* SrAl2P2 (P63/mmc): r2SCAN formation energy per atom -0.86 eV/atom
* LiAlO2 (Fmm2): r2SCAN formation energy per atom -2.80 eV/atom; vs expt.: LiAlO2 (P41212): formation enthalpy = -1188 kJ/mol, or -3.079 eV/atom (298.15 K, isoperibol solution calorimetry)
* tetragonal Sr2RhH5 (No. 107): r2SCAN+rVV10 formation energy per atom -0.67 eV/atom
* hexagonal BePo (No. 186): HSE06 formation energy per atom -0.17 eV/atom
* triclinic AgIBr (No. 2): vdW-DF3-opt2 formation energy per atom -0.17 eV/atom
* tetragonal Na2Li7As3 (No. 123): r2SCAN formation energy per atom -0.73 eV/atom
* hexagonal KYI3 (No. 173): r2SCAN+rVV10 formation energy per atom -1.50 eV/atom
* ZrSCl6 (P-1): r2SCAN+rVV10 formation energy per atom -1.42 eV/atom